First-principles data

PBE+D3(BJ) gives 1T-NiTe₂ a lattice constant a of 3.837 angstrom, a c of 5.121 angstrom, a ρ_calc of 7.984 g/cc and an average distance from each atom to its closest neighbor of 2.575 angstrom. As measured, it has a = 3.861, c = 5.297 Å (CdI2 type) and a density of 7.575 g/cm³ (hexagonal, 300 K).
PBEsol gives o-B₃Ni₄ (biaxially strained by -3% in the (001) plane, cell otherwise fixed) a density of states N(E) averaged over approximately E_F ± 0.4 eV of 0.321 states/eV per atom, an energy relative to the unstrained structure of 31.77 meV atom⁻¹ and a mean in-plane stress σ_∥ (positive = tensile) of -22.34 GPa.
r²SCAN predicts that rock-salt NZr in Fm-3m has a bulk modulus K of 264 GPa. When it is measured, the bulk modulus is 248 GPa.
LDA gives HfTaSSe3 in P3m1 a density of states N(E) averaged over approximately E_F ± 0.2 eV of 0.429 states/eV per atom.
LDA predicts that GaIn₃S₂Se₂ in P3m1 (-2.4% (0001) biaxial strain) has a conduction-band effective mass of 0.12 mₑ.
PBE predicts that beta-Ge₃N₄ (initial structure: P63) (remark: doubtful: it includes the strain energy of another functional's geometry) has a total energy with respect to the P63/m structure of 0.02 meV atom⁻¹.
SevenNet-0 (machine-learned potential) gives Na2TaNbO6 in Pmm2 (at 6 GPa) a mean atomic volume of 12.4 Å3/atom.
PBEsol gives AuCl₆Cs₂Mn in P-3m1 (at 4 GPa) a density of states N(E) averaged over approximately E_F ± 0.2 eV of 0.404 states/eV per atom, a spin polarization P close to the Fermi level of 62.30 % and a highest spin magnetic moment among all atomic sites of 4.134 Bohr magnetons.
r²SCAN predicts that Ge₃Si in R-3m (+0.5% (0001) biaxial strain) has an energy relative to the unstrained structure of 0.682 meV atom⁻¹ and a mean in-plane stress σ_∥ (positive = tensile) of 0.974 GPa.
PBEsol predicts that AlInN₂ in P3m1 has a computed E_gap of 0.93 eV. Experimentally, Al0.5In0.5N (alloy, wurtzite, P63mc) has an optical gap of 2.56 eV (film, sputtered on sapphire, degenerate n-type 10^20-10^21 cm-3, Burstein-Moss shifted).
BLYP predicts that Al2Te3 in R3 has a conduction-band effective mass of 0.16 mₑ.
revTPSS predicts that Al3Co in Imm2 (remark: doubtful: it includes the strain energy of another functional's geometry) has a ΔE_f of -0.21 eV/atom. As measured, Al3Co (phase not stated) has a formation enthalpy of -36.4 kcal/mol (298 K).
r²SCAN gives a 2D sheet of Br₄MgMn a ΔE_f of -1.59 eV/atom.
PET-MAD-S 1.6 (machine-learned potential) predicts that AsB₃PSb in P3m1 has a G_Hill of 109.3 GPa, an E_VRH of 258.2 GPa, a C11 of 289.5 GPa, a C12 of 63.53 GPa, a C13 of 43.85 GPa and a C33 of 330.5 GPa.
PBE gives InNiO₃ in P4mm (remark: not the ground state) a mean atomic volume of 11.8 Å3/atom.
PBEsol predicts that Al₈Co₄Ti in I4/mmm has a computed E_gap of 0.00 eV.
PBE+D3(BJ) predicts that FK in Fm-3m has a mean atomic volume of 19.1 Å3/atom. Experimentally, it has a volume of 19.11 Å³/atom (diffraction).
PBE gives O₅SbTa in Pm (+3.6% [010] uniaxial strain) (remark: doubtful) a d_max from Sb to its first coordination shell of 2.140 angstrom.
GLLB-SC predicts that scheelite-type INaO₄ (biaxially strained by +3% in the (001) plane, cell otherwise fixed) (remark: doubtful) has a hole effective mass (harmonic mean over directions) of 4.660 mₑ.
PBEsol gives ErNbO₄ in I-4m2 (+1.5% (001) biaxial strain) a density of states N(E) averaged over approximately E_F ± 0.2 eV of 1.062 states/eV per atom, a spin polarization P close to the Fermi level of -100 %, a highest spin magnetic moment among all atomic sites of 2.854 Bohr magnetons, an energy relative to the unstrained structure of 5.362 meV atom⁻¹ and a mean in-plane stress σ_∥ (positive = tensile) of 3.912 GPa.
WC predicts that VSn2 in P6222 has a net spin moment of 0.21 μ_B/atom.
HSE06@PBE gives a 2D sheet of GaS (uniaxial strain of +1.6% parallel to the shortest primitive vector) a computed E_g (direct) of 3.512 eV.
PBE gives CaPbRu2O6 in P4/mmm a mean atomic volume of 12.4 Å3/atom.
HSE06@PBE gives BGaPSb in P3m1 (biaxially strained by +1.6% in the (10-10) plane, cell otherwise fixed) a computed E_g (direct) of 1.503 eV.